First-principles data

Q: What does PBE0 give for SnSi2Ge3 (I-4m2) ((001) plane strained biaxially by +3%, remaining dimensions unchanged)?
A: The calculated band gap is 0.90 eV.

Q: What does HSE03 give for SnVN2F2 (Pm)?
A: The net magnetization is 0.17 Bohr magnetons per atom.

Q: What does LAK give for NaLiCu2Te2 (P-3m1)?
A: The calculated direct band gap is 1.469 eV.

Q: What does vdW-DF-C09 give for WMo3S8 (Imm2) (+2% biaxial strain in the (010) plane)?
A: The electron effective mass m* is 0.63 m_0.

Task: estimate the DFT (PBEsol) result for CuAlAs2P2 (C2).
Answer: minimum first-shell distance around As 2.334 Å and longest As bond length in the first coordination shell 2.550 Å

Task: estimate the DFT (PBEsol) result for BaSnTi2O6 (P4/mmm).
Answer: formation enthalpy -2.76 eV per atom

Task: estimate the DFT (PBE) result for Er4NiGa12 (Im-3m).
Answer: volume per atom 18.4 Å3/atom

Q: What does DFT (PBEsol) give for α-elemental tantalum?
A: The volume per atom is 17.7 Å3/atom.
Experimentally, it has a volume of 18.01 Å³/atom (diffraction).

Q: What does r2SCAN meta-GGA give for a 2D sheet of SnPt2S2Te3Se (uniaxially strained by +1.2% along a shortest lattice vector) (remark: doubtful)?
A: The electron affinity χ is 4.17 eV.

Q: What does mBJ give for Zr2HfSiO8 (Cmm2)?
A: The calculated direct band gap is 3.955 eV.

Task: estimate the PET-OMat-S (machine-learned potential) result for ZrTiGe2 (Pmma).
Answer: formation enthalpy -0.53 eV per atom

Task: estimate the DFT (PBEsol) result for Mn3Fe3Sn2N2 (P-4m2).
Answer: density of states within about 0.2 eV of the Fermi energy 0.836 states/eV per atom, spin polarization P close to the Fermi level -2.30 % and maximum atom-resolved spin moment 2.201 μ_B

Q: What does r2SCAN meta-GGA give for TaN (P-62m) (+1.5% biaxial strain in the (10-10) plane)?
A: The lattice parameter c is 2.957 Å, the ρ is 13.90 g/cc, the average nearest-neighbor distance ⟨dNN⟩ is 2.090 Å, the minimum first-shell distance around Ta is 2.040 Å, the longest Ta bond length in the first coordination shell is 2.194 Å and the relative change in the (10-10) interplanar spacing is -0.992 %.
Experiment gives unstrained TaN (hexagonal, P-62m) a density of 14.36 g/cm³ (theoretical density). Experiment gives unstrained TaN (ε, hexagonal, P-62m) a = 5.191, c = 2.906 Å.

Task: estimate the PBE+U result for SbFeO3 (R3m).
Answer: maximum atom-resolved spin moment 4.175 μ_B

Q: What does PBE+D3(BJ) give for WReS2Te2 (P-6m2)?
A: The formation enthalpy is -0.34 eV per atom.

Task: estimate the SevenNet-l3i5 (machine-learned potential) result for ZrV3Si2Ge2 (Pm).
Answer: formation enthalpy -0.39 eV per atom

Task: estimate the r2SCAN meta-GGA result for orthorhombic nickel monogermanide (Pnma) (-2% equibiaxial strain in (010)).
Answer: density of states within about 0.2 eV of the Fermi energy 0.279 states/eV per atom

Q: What does DFT-LDA give for FeNiB2 (Amm2) (-1.5% equibiaxial strain in (001))?
A: The density of states within about 0.2 eV of the Fermi energy is 0.498 states/eV per atom, the ⟨vF⟩ is 2.693 10⁵ m/s, the spin polarization P close to the Fermi level is -1.06 % and the maximum atom-resolved spin moment is 0.706 μ_B.

Q: What does optB86b-vdW give for AlB2-type scandium diboride (P6/mmm) (remark: without LO-TO splitting)?
A: The highest phonon wavenumber at q = 0 (without LO–TO splitting) is 747 cm^-1.

Task: estimate the Stillinger-Weber (force field) result for a 2D sheet of WSeTe (+0.5% equibiaxial in-plane strain).
Answer: energy relative to the unstrained structure 0.657 meV per atom and average in-plane stress σ2D (+ tensile, − compressive) 0.619 N/m

Q: What does DFT (PBE) give for CrTaNb4N6 (P3m1)?
A: The net magnetization is 0.05 Bohr magnetons per atom.

Q: What does rigid-ion Morse (force field) give for Sr2TiSnO6 (I4/m) (+1% [001] uniaxial strain) (remark: doubtful)?
A: The energy relative to the unstrained structure is 0.758 meV per atom and the uniaxial tensile stress (negative in compression) is 1.849 GPa.

Q: What does LAK give for Al3SbAs2 (Imm2)?
A: The electron effective mass m* is 0.35 m_0.

Task: estimate the DFT (PBEsol) result for Fe3Rh (Fm-3m) (in the unit cell of Fe3Al) (remark: without LO-TO splitting).
Answer: highest phonon wavenumber at q = 0 (without LO–TO splitting) 269 cm^-1

Task: estimate the PBE+D3(BJ) result for AlGa3B4N4P4 (P-6m2).
Answer: volume per atom 14.7 Å3/atom

Q: What does r2SCAN meta-GGA give for ZrMoN2 (P-3m1)?
A: The ⟨vF⟩ is 3.476 10⁵ m/s.

Task: estimate the MACE-MPA-0 (machine-learned potential) result for Ru4GeSi3 (R3) (-1.5% uniaxial strain along [0001]).
Answer: energy relative to the unstrained structure 3.176 meV per atom and uniaxial tensile stress (negative in compression) -5.119 GPa

Q: What does PET-OMAD-S (machine-learned potential) give for GeTe (P63/mmc)?
A: The volume per atom is 26.2 Å3/atom.
Experimentally, GeTe (Fm-3m) has a volume of 27.16 Å³/atom (diffraction).

Task: estimate the DFT (PBE) result for Cd4PTe2Br (Pmm2) (remark: doubtful: the gap is so narrow that the bands may be inverted).
Answer: electron effective mass m* 0.07 m_0

Q: What does DFT (PBE) give for Ta6Mn4Al5 (P42/mnm)?
A: The volume per atom is 15.6 Å3/atom.

Task: estimate the r2SCAN meta-GGA result for Sc3C2F (P-3m1) (P3m1 order with 33% unlike pairs).
Answer: energy relative to the P-3m1 ordering with 33% unlike pairs -0.003 meV per atom

Q: What does PBE+D3(BJ) give for LaGaAs (I-4m2)?
A: The volume per atom is 23.3 Å3/atom.